Calculated properties

Formula  Symmetry  Method  Result  measured
ScW2  Fd-3m  r2SCAN  states at the Fermi level 1.03 per eV per atom  -
intermetallic Nb₂Ga  I4/mcm  r2SCAN  mean Bader basin volume (Nb) 17.1 Å³; mean Bader basin volume (Ga) 16.8 Å³  -
barium palladium zinc silicide BaPdZnSi₂  I4̄m2  r2SCAN  field gradient Vzz (Ba) 2.20 ×10²¹ V/m²; field gradient's asymmetry (Ba) 0.00; quadrupole coupling size (Ba) 12.6 MHz; highest NQR line (Ba) 6.29 MHz; field gradient Vzz (Pd) 0.39 ×10²¹ V/m²; field gradient's asymmetry (Pd) 0.00  -
LaAuSi3  I4mm  r2SCAN  unscreened plasma energy of free electrons 5.05 eV; least unscreened plasma energy over polarisations 3.25 eV; lowest plasmon 14.33 eV; sunlight absorbed by an opaque piece 38 %; daylight through a 10 nm film 16 %; width of hyperbolic range 0.00 eV  -
RbUBS₄  P2₁/m  r2SCAN shifted to the HSE06 gap  computed onset above band gap 0.06 eV; onset of direct absorption at 10 per μm 3.36 eV; direct absorption at 589 nm 0.53 per μm; efficiency of an ideal solar cell 0.5 μm thick by direct absorption 18.3 %  -
Zr₆C₂N  P4₂/mnm  r2SCAN  interband ε2 (0.5 eV) 27; interband ε2 (0.75 eV) 27; interband ε2 (1 eV) 20; interband ε2 (1.25 eV) 17; interband ε2 (1.5 eV) 15; interband ε2 (2 eV) 12  -
strontium nickel zirconium oxide Sr₂NiZrO₆  Fm3̄m  r2SCAN+U  highest NQR line (O) 2.00 MHz  -
Ni₃GeS  Pmc2₁  r2SCAN  field gradient Vzz (Ge) 11.9 ×10²¹ V/m²; field gradient's asymmetry (Ge) 0.19; quadrupole coupling size (Ge) 56.5 MHz; highest NQR line (Ge) 9.39 MHz; field gradient Vzz (S) 1.21 ×10²¹ V/m²; field gradient's asymmetry (S) 0.81  -
sodium lithium cobalt oxide Na₂Li₃CoO₄  Pnnm  r2SCAN+U  formation energy -1.75 eV/atom  -
AgBiOS  P4/nmm  HSE06  computed band gap 1.37 eV  band gap = 1.5 eV (tetragonal ZrSiCuAs type, powder, diffuse reflectance UV-Vis)
intermetallic CoNi₄Ru  C2/m  r2SCAN  log moment slope with log volume 1.01; hydrostatic bulk modulus 221 GPa  -
lanthanum palladium silver antimonide La₂PdAgSb₄  P4̄m2  r2SCAN+rVV10  reflectance (450 nm) 48 %; reflectance (550 nm) 44 %; reflectance (633 nm) 41 %; reflectance (650 nm) 40 %  -
InTe-I  -  r2SCAN+rVV10  shear modulus 15.5 GPa; Young's modulus 38.7 GPa; Poisson ratio 0.25; density 6.28 g/cm³; hydrostatic bulk modulus 24.6 GPa; universal anisotropy index 0.22  density = 6.29 g/cm³ (tetragonal), bulk modulus = 28.7 GPa (high-pressure diffraction)
Sc3Co6Si2  Im-3m  r2SCAN  electrons outside the atoms per formula unit 0.27  -
calcium chromium fluoride CaCrF₅  C2/c  r2SCAN+U  elastic constant (C11) 194 GPa; elastic constant (C12) 19.2 GPa; elastic constant (C13) 61.4 GPa; elastic constant (C22) 148 GPa; elastic constant (C23) 50.8 GPa; elastic constant (C33) 132 GPa  -
MnTcO4Cl  C2/m  r2SCAN+U  mean electron effective mass 8.60 m_e  -